First-principles data

Q: What does DFT-HSE06 give for a (100) surface slab of Na$_{3}$H$_{2}$I (around 9 Å in thickness, indices relative to the ordered structure's axes, outermost Na exchanged for Ag)?
A: The computed smallest valence-to-conduction band gap at the same k-point is 3.500 eV.

Q: What does DFT-r2SCAN give for lithium replacing palladium (site 2 of 3) in AuPd$_{4}$La$_{2}$Sb$_{3}$ in C222 (substituted fraction x = 1/12) (remark: doubtful: it includes the strain energy of another functional's geometry)?
A: The substitution energy is -0.18 eV.

Task: estimate the DFT-r2SCAN result for bismuth replacing tin (site 2 of 3) in Sn$_{5}$Te$_{7}$ in P$\bar{3}$m1 (substituted fraction x = 1/15).
Answer: density of states within about 0.4 eV of the Fermi energy 0.468 states/eV per atom

Q: What does SG4 give for a sheet of Bi5SbS4Te5 in Cm (2 layers) (remark: doubtful)?
A: The hole eff. mass (directional harmonic avg.) is 1.363 m₀.

When undoped AgGaSe2 (I-42d) is measured, the band gap is 1.7 eV (optical absorption edge).
Task: estimate the r2SCAN+rVV10 result for Ti substituting for Ga in chalcopyrite AgGaSe2 in I-42d (1 in 8).
Answer: computed largest energy gap near the Fermi level 0.665 eV and computed occupied-unoccupied gap 0.298 eV

Q: What does DFT-HSE06 give for tungsten replacing indium in zincblende InN (substituted fraction x = 1/27) (remark: doubtful: it includes the strain energy of another functional's geometry)?
A: The substitution energy is 0.99 eV.

Q: What does DFT-HSE06 give for Mg7CuSi4 in Pm (far pair)?
A: The density of states within about 0.4 eV of the Fermi energy is 0.217 states/eV per atom.

Q: What does mBEEF give for the (100) surface of SrRuAgP in P4/nmm (4.0 Å film) (remark: doubtful: it includes the strain energy of another functional's geometry)?
A: The surface formation energy is 1.07 J/m2.

Task: estimate the HISS result for a (010) surface slab of ZnNi$_{2}$Sc$_{2}$ (around 8 Å in thickness, indices relative to the ordered structure's axes, outermost Ni exchanged for Pt).
Answer: magnetic moment per atom 0.09 μB/atom

Task: estimate the GAM result for a neutral Cr vacancy (site 1 of 2) in Ta4Cr2C3 in P3m1 (36-atom cell).
Answer: density of states within about 0.4 eV of the Fermi energy 0.470 states/eV per atom

Q: What does WC give for PdPtLa$_{2}$P$_{2}$ in Amm2?
A: The density of states within about 0.4 eV of the Fermi energy is 0.409 states/eV per atom.

Q: What does DFT-HSE06 give for a neutral Ca vacancy (site 1 of 2) in Ca8Pt5Au in I-4 (28-atom cell, from the pure elements) (remark: doubtful: it includes the strain energy of another functional's geometry)?
A: The defect formation energy is 1.33 eV.

Task: estimate the DFT-PBEsol result for PdCaO$_{3}$ in Cmcm.
Answer: formation energy from the elements -1.58 eV/atom

Q: What does vdW-DF3-opt2 give for Zn substituting for Au in A15 Ta3Au in Pm-3n (1 in 8) (remark: doubtful: it includes the strain energy of another functional's geometry)?
A: The substitution energy is 0.16 eV.

Task: estimate the DFT-r2SCAN result for a neutral vacancy on the gold sublattice in ordered Ba$_{0.75}$Sr$_{0.25}$Au in Im$\bar{3}$m (32 atoms/cell).
Answer: average nearest-neighbor outward relaxation at the defect site 0.049 Å and maximum change in position of a host atom 0.087 Å

Task: estimate the DFT-r2SCAN result for InAu2Bi in Pmma.
Answer: lattice parameter a 5.615 Å, b lattice parameter 4.449 Å, unit-cell parameter c 7.784 Å, density 12.26 g/cm3, mean nearest-neighbor separation 2.871 Å and average distance d$_{avg}$ from Bi to the 6 nearest atoms 2.939 Å

Task: estimate the r2SCAN+SOC result for ordered Hf$_{0.875}$Ti$_{0.125}$C in C2/m.
Answer: density of states within about 0.4 eV of the Fermi energy 0.126 states/eV per atom

Q: What does DFT-r2SCAN give for a neutral vacancy on the indium sublattice (site 2 of 2) in Ga$_{2}$In$_{4}$P$_{3}$As$_{3}$ in P$\bar{4}$m2 (24 atoms/cell)?
A: The average nearest-neighbor outward relaxation at the defect site is -0.476 Å and the maximum change in position of a host atom is 1.229 Å.

Task: estimate the DFT-r2SCAN result for Ga substituting for Cu in SrCu3O4 in Pm-3n (1 in 12).
Answer: density of states within about 0.4 eV of the Fermi energy 0.379 states/eV per atom

Task: estimate the GW (G0W0@HSE06) result for ordered CuAl$_{0.5}$Ga$_{0.5}$Br$_{4}$ in C2.
Answer: median of the energy distribution of optical transitions 10.16 eV

Q: What does DFT-HSE06 give for a neutral O interstitial in K2H2FeOF5 in C2/c (44-atom cell)?
A: The computed largest energy gap near the Fermi level is 4.266 eV, the computed occupied-unoccupied gap is 4.266 eV, the total spin magnetic moment of the cell is 20 μB and the maximum site-projected spin moment is 4.234 μB.

Task: estimate the DFT-r2SCAN result for CsBeBr3 in Cmc21.
Answer: formation energy from the elements -1.68 eV/atom

Task: estimate the PET-OMAD-S (machine-learned potential) result for a (110) slab of Sn$_{5}$Pd$_{2}$La$_{4}$ in C2/m (film 8.6 angstroms in thickness).
Answer: surface formation energy 0.98 J/m2

Q: What does MS-PBEl give for the (001) surface of Zr2Nb2C3 in C2/m (5.3 Å film)?
A: The electron work function is 3.46 eV.

Task: estimate the DFT-HSE06 result for aluminum replacing germanium (next to 2 Ge, 5 Hf and 4 Mo) in Mo$_{5}$Hf$_{5}$Ge$_{6}$ in P321 (substituted fraction x = 1/12) (remark: doubtful: it includes the strain energy of another functional's geometry).
Answer: substitution energy 0.44 eV

Task: estimate the TASK result for gold replacing silver in AgPdLa$_{2}$Ge$_{2}$ in P$\bar{6}$m2 (Au doping level: 25%) (remark: doubtful).
Answer: density of states within about 0.4 eV of the Fermi energy 0.432 states/eV per atom

Q: What does DFT-r2SCAN give for a neutral vacancy on the platinum sublattice (8-fold site) in Pt$_{3}$TaCa$_{2}$Ge$_{4}$ in P$\bar{4}$m2 (30-atom cell, μ$_{i}$ = μ$_{i}$(pure element))?
A: The defect formation energy is 2.87 eV.

Q: What does DFT-r2SCAN give for a (001) slab of Ag$_{4}$Pt$_{7}$ in C2/m (film 13.4 angstroms in thickness)?
A: The surface formation energy is 1.62 J/m2.

Task: estimate the DFT-r2SCAN result for ScSbTe$_{3}$ in Pnma.
Answer: hole eff. mass (directional harmonic avg.) 0.778 m₀

Task: estimate the DFT-PBEsol result for a (010) slab of Ti$_{5}$NbC$_{6}$ in C2/m (film 9.2 angstroms in thickness).
Answer: surface formation energy 3.90 J/m2

Q: What does DFT-PBEsol give for phosphorus replacing nitrogen (site 4 of 4) in Zr$_{8}$N$_{7}$ in C2/m (substituted fraction x = 1/14)?
A: The density of states within about 0.4 eV of the Fermi energy is 0.336 states/eV per atom.

Q: What does r2SCAN+rVV10 give for gold replacing zinc in ZnGaInO$_{4}$ in R3m (substituted fraction x = 1/4)?
A: The total spin magnetic moment of the cell is 1 μB and the maximum site-projected spin moment is 0.477 μB.